Relaxed structures from a DFT study of interstitial As in WO3 (P21/c)

They can include metastable forms and reference structures, such as a clean host or a free molecule. Learned potentials proposed many of the starting structures, and made any amorphous part.

A periodic cell (AsO48W16, charge +5), relaxed in r2SCAN with forces of up to 0.23 eV/Å left:
65
Lattice="0 -10.3897 0 10.5708 0 0.0118 5.0934 -5.1948 7.7434" pbc="T T T"
O 4.062 -1.724 0.027
O 9.264 -6.805 0.096
O 1.494 -8.621 0.173
O 9.233 -1.638 0.151
As 3.28 -9.086 0.398
O 4.77 -9.859 1.266
O 2.464 -10.438 1.433
W 6.655 -9.08 1.611
O 2.441 -5.439 1.625
O 7.57 -10.604 1.711
O 10.182 -10.132 1.732
O 7.574 -5.326 1.695
O 10.274 -5 1.732
O 4.928 -4.934 1.673
W 1.277 -4.053 1.663
W 6.349 -3.811 1.691
W 11.499 -9.009 2.016
O 2.903 -8.093 2.099
W 3.798 -11.695 2.16
O 8.066 -7.954 2.188
O 5.501 -7.477 2.163
W 8.978 -6.325 2.241
O 2.702 -2.7 2.184
O 10.675 -2.427 2.227
O 5.437 -2.246 2.161
W 9.166 -1.49 2.208
O 10.658 -7.5 2.339
W 3.982 -6.544 2.288
O 7.989 -2.829 2.277
O 3.834 -11.255 3.839
O 11.841 -9.482 3.842
O 6.445 -9.372 3.809
O 11.892 -4.308 3.783
O 6.422 -4.324 3.852
O 9.146 -11.368 3.954
O 3.869 -6.204 3.978
O 8.974 -6.022 3.968
O 10.278 -13.239 5.415
O 7.589 -12.867 5.413
O 12.97 -12.84 5.494
W 6.435 -8.995 5.523
O 10.238 -8.057 5.535
W 6.468 -3.86 5.539
W 11.783 -3.835 5.469
O 4.957 -13.263 5.638
O 4.912 -8.018 5.611
O 12.9 -7.655 5.617
O 7.598 -7.576 5.596
W 11.88 -9.084 5.652
W 9.123 -11.645 5.909
O 5.314 -10.604 6.029
O 10.674 -5.439 6.025
W 14.465 -11.705 6.128
O 7.916 -10.322 6.098
O 13.206 -10.271 6.103
W 9.271 -6.589 6.061
O 13.301 -5.058 6.09
O 10.582 -10.648 6.154
W 14.482 -6.397 6.186
O 5.453 -5.446 6.205
O 8.154 -4.767 6.55
O 9.023 -12.642 7.637
O 11.821 -13.902 7.66
O 6.389 -8.814 7.717
O 11.626 -8.734 7.711

A periodic cell (AsO120W40, charge +5), relaxed in r2SCAN with forces of up to 0.15 eV/Å left:
161
Lattice="5.0934 -10.3897 7.7434 -10.3788 -5.1948 -7.7494 5.4774 -10.3897 -7.7316" pbc="T T T"
W -3.634 -14.369 -13.819
O -1.025 -16.531 -11.594
O -3.701 -14.623 -11.648
O -6.329 -11.369 -11.596
O -2.535 -18 -10.019
O 0.044 -18.37 -9.925
W -3.705 -14.195 -9.95
O -5.255 -13.2 -9.919
O 0.034 -13.184 -9.895
O -2.585 -12.783 -9.929
W 1.53 -14.167 -9.791
O -2.182 -20.585 -9.46
O 0.466 -15.779 -9.464
O -4.809 -10.56 -9.484
O -7.499 -10.202 -9.507
W -1.022 -21.963 -9.41
W -1.074 -16.806 -9.428
O -4.849 -15.839 -9.363
O -2.232 -15.394 -9.444
W -6.285 -11.615 -9.435
W -1.083 -11.53 -9.404
O -2.214 -10.126 -9.432
O 1.472 -19.112 -7.782
O 1.511 -13.972 -7.755
O -3.78 -13.946 -7.79
O -3.786 -8.757 -7.791
O -1.086 -22.349 -7.696
O -1.128 -17.156 -7.713
O -6.366 -11.972 -7.722
O -1.114 -11.948 -7.698
O -6.45 -6.823 -7.68
O 4.2 -12.039 -7.645
W 1.305 -19.37 -6.063
O 5.174 -15.376 -6.077
W -3.808 -14.206 -6.065
O -5.374 -10.173 -6.061
W -3.866 -9.187 -6.084
W 1.477 -9.137 -6.07
O -7.989 -5.394 -6.075
O 2.5 -20.931 -5.998
O -0.127 -20.483 -6.026
O -2.731 -15.77 -6.034
O 2.587 -15.771 -6.018
O -0.102 -15.289 -5.997
W 1.511 -14.351 -6.011
O 2.598 -10.57 -6.036
O -2.677 -10.549 -6.034
O 5.186 -10.162 -6.013
O -0.089 -10.128 -5.988
O 0.372 -23.132 -5.562
W -1.146 -22.155 -5.56
O -2.27 -18.36 -5.61
O 2.977 -18.366 -5.587
O 0.35 -17.853 -5.592
O -2.307 -13.164 -5.615
O -4.932 -12.759 -5.593
W -6.517 -11.759 -5.568
O 2.976 -7.964 -5.59
O -2.333 -7.893 -5.567
O -4.942 -7.568 -5.58
O 0.398 -7.485 -5.606
W -1.171 -6.559 -5.604
O 2.96 -23.568 -5.54
W 3.879 -21.997 -5.549
W 4.166 -16.999 -5.515
W -1.22 -16.767 -5.544
O 2.956 -13.147 -5.508
O 0.368 -12.754 -5.533
O 5.626 -12.782 -5.532
W -1.101 -11.701 -5.523
W 4.147 -11.738 -5.515
O -7.637 -8.02 -5.538
W -6.498 -6.642 -5.545
O 6.74 -14.689 -3.98
O 1.426 -19.678 -3.907
O -3.877 -14.589 -3.927
O -6.529 -11.378 -3.862
O -3.858 -9.374 -3.945
O 1.463 -9.401 -3.9
O -1.202 -6.064 -3.921
O -3.833 -4.2 -3.924
O 3.997 -21.718 -3.822
O -1.228 -16.503 -3.823
O 4.057 -16.537 -3.806
O 1.432 -14.679 -3.831
O -1.217 -11.4 -3.803
O 4.078 -11.332 -3.772
W 6.681 -14.217 -2.295
O 5.168 -13.224 -2.341
O 2.508 -12.813 -2.277
W 1.44 -3.862 -2.275
W 6.839 -19.51 -2.196
W 1.359 -19.303 -2.192
O -0.183 -18.355 -2.173
O 5.164 -18.433 -2.2
O -2.765 -17.993 -2.236
O 7.818 -18.005 -2.168
W -3.918 -14.169 -2.219
O -5.452 -13.203 -2.194
O -2.752 -12.796 -2.176
W -3.908 -8.971 -2.239
W 1.355 -8.987 -2.196
O -0.15 -7.99 -2.218
O -2.741 -7.586 -2.216
O -0.166 -2.833 -2.172
O 2.489 -17.843 -2.138
W 1.356 -14.205 -2.132
O -0.138 -13.225 -2.07
O 2.543 -7.634 -2.135
O -2.787 -2.407 -2.117
W 4.045 -11.644 -1.785
O 5.556 -20.985 -1.719
O 8.212 -20.632 -1.688
W 4.219 -16.981 -1.704
O -4.991 -15.81 -1.68
O 5.619 -15.806 -1.709
O -2.397 -15.384 -1.681
O -4.977 -10.592 -1.735
O 0.276 -10.61 -1.69
O -2.401 -10.181 -1.678
W -1.238 -6.382 -1.676
O 0.289 -5.395 -1.737
O -2.403 -4.995 -1.693
W -1.25 -16.772 -1.629
O 0.32 -15.811 -1.585
W -1.256 -11.57 -1.628
O 2.883 -10.3 -1.583
O 3.12 -15.136 -1.199
O 6.726 -13.851 -0.116
O 3.988 -12.608 -0.093
O 1.311 -3.565 -0.071
O 6.603 -19.193 -0.047
O 4.085 -17.319 0.008
O -3.979 -13.962 -0.046
O 1.296 -8.808 -0.033
O -1.284 -6.789 0.031
O 1.546 -13.82 0.114
O -1.337 -11.966 0.089
As 3.304 -14.303 0.427
O 4.818 -15.08 1.227
O 2.492 -15.649 1.428
O 7.617 -15.767 1.641
W 6.692 -14.236 1.583
O 2.42 -10.669 1.63
O 2.39 -5.409 1.621
W 1.222 -4.003 1.62
O -0.317 -15.333 1.669
O -0.281 -10.183 1.719
O 5.002 -10.169 1.664
W 1.269 -9.245 1.663
W 1.001 -14.226 2.016
O 2.962 -13.311 2.024
O 2.79 -8.016 2.147
O 0.139 -12.704 2.221
O 5.522 -12.705 2.168
W 4.045 -11.659 2.22
O 0.189 -7.607 2.217
O 6.455 -14.597 3.746
O 1.315 -9.465 3.813
O 3.856 -11.397 3.924
W 3.97 -11.717 6.114

A periodic cell (AsO48W16, charge +5), relaxed in HSE06 with forces of up to 0.14 eV/Å left:
65
Lattice="0 -10.3897 0 10.5708 0 0.0118 5.0934 -5.1948 7.7434" pbc="T T T"
O 4.08 -1.698 0.016
O 9.261 -6.747 0.084
O 1.5 -8.622 0.188
O 9.226 -1.574 0.155
As 3.269 -9.078 0.408
O 4.758 -9.844 1.256
O 2.468 -10.427 1.437
W 6.646 -9.079 1.603
O 2.459 -5.429 1.666
O 7.593 -5.298 1.739
O 4.948 -4.948 1.702
W 1.271 -4.071 1.666
W 6.342 -3.801 1.697
O 7.573 -10.578 1.76
O 10.206 -10.146 1.767
O 10.292 -5.029 1.77
W 11.501 -9.006 2.021
W 3.778 -11.699 2.135
O 2.912 -8.092 2.071
O 8.042 -7.932 2.143
O 5.487 -7.485 2.131
O 2.679 -2.684 2.139
O 5.417 -2.253 2.127
W 8.964 -6.325 2.245
O 7.967 -2.803 2.245
O 10.648 -2.452 2.19
W 9.166 -1.492 2.214
O 10.632 -7.522 2.307
W 3.986 -6.546 2.29
O 3.827 -11.292 3.806
O 11.843 -9.425 3.839
O 6.433 -9.323 3.82
O 11.892 -4.26 3.782
O 6.418 -4.285 3.871
O 9.159 -11.413 3.953
O 3.884 -6.257 3.973
O 8.964 -6.069 3.969
O 10.314 -13.215 5.442
O 7.612 -12.889 5.419
O 13.002 -12.872 5.524
W 6.441 -8.988 5.527
W 11.793 -3.83 5.466
O 10.262 -8.039 5.558
O 7.625 -7.603 5.63
W 6.474 -3.854 5.554
O 4.986 -13.236 5.677
W 11.888 -9.085 5.66
O 4.944 -7.99 5.657
O 12.93 -7.689 5.665
W 9.118 -11.651 5.914
O 5.28 -10.581 5.99
O 10.656 -5.421 5.986
O 13.288 -5.092 6.037
W 14.47 -11.706 6.123
O 10.545 -10.629 6.142
O 7.896 -10.356 6.066
O 13.164 -10.307 6.055
W 9.285 -6.589 6.058
W 14.489 -6.392 6.194
O 5.44 -5.423 6.185
O 8.147 -4.761 6.574
O 9.011 -12.65 7.622
O 11.833 -13.957 7.657
O 6.389 -8.878 7.725
O 11.622 -8.777 7.722

A periodic cell (AsO48W16, charge +5), relaxed in DD-RSH-CAM with forces of up to 0.10 eV/Å left:
65
Lattice="0 -10.3897 0 10.5708 0 0.0118 5.0934 -5.1948 7.7434" pbc="T T T"
O 4.098 -1.66 0.006
O 9.262 -6.694 0.069
O 1.508 -8.642 0.207
O 9.216 -1.51 0.161
As 3.272 -9.068 0.406
O 4.75 -9.815 1.226
O 2.489 -10.408 1.454
W 6.635 -9.069 1.582
O 2.479 -5.421 1.715
O 4.974 -4.965 1.748
W 1.27 -4.096 1.679
W 6.336 -3.801 1.695
O 7.569 -10.538 1.804
O 10.251 -10.178 1.802
O 7.624 -5.265 1.78
O 10.319 -5.065 1.812
W 11.505 -9.007 2.024
O 2.918 -8.075 2.038
W 3.755 -11.71 2.106
O 8.017 -7.902 2.095
O 5.472 -7.493 2.099
O 2.644 -2.668 2.094
O 5.385 -2.286 2.092
O 7.933 -2.761 2.212
O 10.602 -2.486 2.16
W 9.163 -1.495 2.212
O 10.601 -7.555 2.26
W 3.993 -6.551 2.303
W 8.955 -6.33 2.252
O 3.814 -11.324 3.763
O 11.856 -9.356 3.843
O 6.439 -9.257 3.848
O 11.897 -4.213 3.78
O 9.163 -11.453 3.945
O 6.417 -4.266 3.893
O 3.894 -6.321 3.98
O 8.958 -6.125 3.967
O 7.639 -12.916 5.416
O 10.36 -13.189 5.464
O 13.043 -12.912 5.549
W 6.45 -8.978 5.543
W 11.803 -3.825 5.463
O 10.292 -8.008 5.583
W 6.483 -3.846 5.561
O 5.027 -13.199 5.712
W 11.896 -9.092 5.664
O 4.982 -7.956 5.712
O 12.96 -7.738 5.729
O 7.653 -7.629 5.68
W 9.108 -11.655 5.905
O 5.234 -10.549 5.949
O 7.867 -10.392 6.038
O 13.118 -10.356 6.011
O 10.63 -5.394 5.951
O 13.269 -5.133 5.987
W 14.473 -11.703 6.12
O 10.499 -10.606 6.115
W 9.3 -6.585 6.056
W 14.497 -6.383 6.205
O 5.412 -5.388 6.184
O 8.134 -4.754 6.593
O 11.85 -13.998 7.646
O 8.997 -12.658 7.591
O 6.386 -8.948 7.744
O 11.606 -8.829 7.728
